DFT results

| compound | symmetry | case | observed | functional | result |
|---|---|---|---|---|---|
| CGe3Si6 | R3m, rhombohedral | +1% biaxial strain in the (0001) plane | - | PET-OMAD-S (machine-learned potential) | energy relative to the unstrained cell 2.051 meV/atom; mean in-plane stress, positive in tension 1.757 GPa |
| Fe2Sn | P-3m1, trigonal | - | Fe2Sn (P63/mmc): volume = 13.45 Å³/atom (diffraction) | hybrid DFT (HSE06) | volume 16 Å³ per atom |
| La4O3 | I4/mmm, tetragonal | +1% biaxial strain in the (001) plane | - | DFT (r2SCAN) | theoretical band gap 0.0 eV |
| AlAs2GaIn2Sb2 | Cm, monoclinic | +1.6% uniaxial strain along [001] | - | DFT (r2SCAN) | energy relative to the unstrained cell 1.794 meV/atom; uniaxial stress, positive in tension 1.276 GPa |
| Cr2Fe | P-3m1, trigonal | - | - | MVS | density of states within about 0.2 eV of the Fermi level 0.713 states/eV per atom; mean Fermi velocity 3.630 10⁵ m/s; spin polarisation near the Fermi level 39.00 %; largest spin moment on one atom 2.577 μB |
| Bi2PbS4 | R-3m, rhombohedral | -3% biaxial strain in the (0001) plane | - | GW (G0W0@r2SCAN) | theoretical smallest direct gap 1.353 eV |
| Al4CoCuO8 | F-43m, cubic | - | - | DFT (r2SCAN) | lattice constant a 8.082 Å; density 4.510 g/cm³; mean distance to the nearest neighbour 1.915 Å |
| IrMn2 | Fd-3m, cubic | - | - | DFT (PBEsol) | formation energy -0.1 eV per atom |
| C2H6IN | Pbca, orthorhombic | - | - | rVV10 | volume 12 Å³ per atom |
| Rb4SSe4Te | Cm, monoclinic | +2.4% biaxial strain in the (100) plane | - | MACE-MPA-0 (machine-learned potential) | volume 38 Å³ per atom |
| As2CsFe2 | I4/mmm, tetragonal | - | - | DFT (PBEsol) | volume 21 Å³ per atom |
| HfSi4WZr2 | Pmm2, orthorhombic | - | - | hybrid DFT (HSE06) | volume 17 Å³ per atom |